DFT results

Task: estimate the RPBE+D3 result for RbAgBi2O4 in C2 (fixed RbKBi2O4 cell).
Answer: calculated VBM–CBM gap 1.28 eV

Task: estimate the HSE03 result for InAlP2 in R3m (-2.4% uniaxial strain along [11-20]).
Answer: calculated VBM–CBM gap 1.53 eV
Experimentally, In0.5Al0.5P (zincblende random alloy, F-43m) has a smallest direct gap of 2.6 eV (film, low-temperature optical absorption).

Q: What does B3LYP give for Sc2GaAlO6 in P-6m2 (-0.75% uniaxial strain parallel to [1-100])?
A: The calculated VBM–CBM gap is 5.36 eV.

Task: estimate the DFT-PBEsol result for CrMoCN in P-6m2.
Answer: calculated VBM–CBM gap 0.00 eV

Q: What does vdW-DF-cx give for Sn5SbAs6 in Cm (+1% biaxial strain in the (100) plane, other dimensions held)?
A: The calculated VBM–CBM gap is 0.00 eV.

Q: What does HSE06@PBE give for LuRbTe2 in I4/mcm?
A: The calculated VBM–CBM gap is 2.57 eV.

Task: estimate the DFT-HSE06 result for Ba2ZrSnO6 in Fm-3m.
Answer: calculated VBM–CBM gap 6.11 eV
Experimentally, BaZr0.5Sn0.5O3 (alloy, Pm-3m) has a band gap of 4.2 eV (UV-vis diffuse reflectance at room temperature).

Task: estimate the DFT-r2SCAN result for C3Ge3Si4 in Imm2.
Answer: calculated VBM–CBM gap 0.00 eV

Task: estimate the DFT-PBE result for cubic zinc(II) sulfide.
Answer: calculated VBM–CBM gap 2.01 eV
Measurements on it find a band gap of 3.66 eV (zincblende, 300 K).

Task: estimate the HSE06@PBE result for a sheet of ordered MoS1.5Se0.5.
Answer: calculated VBM–CBM gap 2.08 eV

Q: What does DFT-HSE06 give for HgMgSeTe in R3m?
A: The calculated VBM–CBM gap is 1.03 eV.

Q: What does HSE06@PBE give for YAl3O6 in R3 (-1.2% uniaxial strain along [0001])?
A: The calculated VBM–CBM gap is 7.01 eV.

Q: What does HSE06@PBE give for Zn4Sn2SiGeO12 in R3 (under 5 GPa pressure)?
A: The calculated VBM–CBM gap is 3.54 eV.

Task: estimate the DFT-PBEsol result for GaInBN3 in Amm2.
Answer: calculated VBM–CBM gap 0.46 eV

Task: estimate the DFT-PBEsol result for ZrC12 in Fm-3m.
Answer: calculated VBM–CBM gap 0.00 eV

Task: estimate the DFT-PBEsol result for β-trisilicon tetranitride in P6_3/m (+1% uniaxial strain parallel to [0001]).
Answer: calculated VBM–CBM gap 3.92 eV
When unstrained Si3N4 (amorphous) is measured, the band gap is 5.0 eV (stoichiometric).

Q: What does GFN1-xTB (tight binding) give for SnSi5C6 in P3m1 (uniaxial strain ∥ [1-100]: -3%, transverse dimensions constant)?
A: The calculated VBM–CBM gap is 1.75 eV.

Q: What does PBEsol0 give for Be3ZnSSe3 in R3m?
A: The calculated VBM–CBM gap is 4.08 eV.

Q: What does DFT-HSE06 give for Sc4InN5 in I4/m (+2% biaxial strain in the (001) plane)?
A: The calculated VBM–CBM gap is 2.03 eV.

Task: estimate the DFT-PBEsol result for ilmenite-type ZnSnO3 in R-3 (+1.5% biaxial strain in the (0001) plane).
Answer: calculated VBM–CBM gap 1.23 eV
Experimentally, unstrained ZnSnO3 (R-3) has an optical gap of 3.7 eV (at an unstated temperature, by optical absorption).

Task: estimate the AM05 result for YGaN2 in P4/mmm.
Answer: calculated VBM–CBM gap 0.00 eV

Q: What does DFT-PBEsol give for MnFe2Pt4Ni5 in Pmm2?
A: The calculated VBM–CBM gap is 0.00 eV.

Q: What does HSE06@PBE give for Cd5HgS6 in P3m1 (under +3.38% shear between [0001] and [11-20])?
A: The calculated VBM–CBM gap is 1.54 eV.

Task: estimate the GW (G0W0@LDA) result for GaN (gallium(III) nitride).
Answer: calculated VBM–CBM gap 2.93 eV
Experiment gives it a band gap of 3.39 eV (300 K).

Q: What does DFT-r2SCAN give for Hf5SiN8 in I-4?
A: The calculated VBM–CBM gap is 2.13 eV.

Task: estimate the HSEsol result for In4HfZrSi2O14 in Cm.
Answer: calculated VBM–CBM gap 4.55 eV

Q: What does DFT-PBEsol give for CsBaClBr2 in P4/mmm (fixed CsPbClBr2 cell)?
A: The calculated VBM–CBM gap is 4.31 eV.

Q: What does PBE+SOC give for ordered In0.5Al0.5N in R-3m ((0001) biaxial strain, ε = +1%)?
A: The calculated VBM–CBM gap is 1.80 eV.
Experiment gives In0.5Al0.5N (alloy, wurtzite, P63mc) an optical gap of 2.56 eV (film, sputtered on sapphire, degenerate n-type 10^20-10^21 cm-3, Burstein-Moss shifted).

Q: What does TPSS give for TaZrN2 in P-6?
A: The calculated VBM–CBM gap is 0.00 eV.

Task: estimate the rev-vdW-DF2 result for HfSi3C2Ge2 in P3m1 (under 6 GPa pressure).
Answer: calculated VBM–CBM gap 0.00 eV

Task: estimate the DFT-PBE result for potarite (PdHg) in P4/mmm ((001) biaxial strain, ε = +4.5%).
Answer: calculated VBM–CBM gap 0.00 eV

Task: estimate the DFT-PBEsol result for alpha-vanadia.
Answer: calculated VBM–CBM gap 1.77 eV
When it is measured, the optical gap is 2.08 eV (orthorhombic Pmmn, powder, 300 K, UV-vis diffuse reflectance).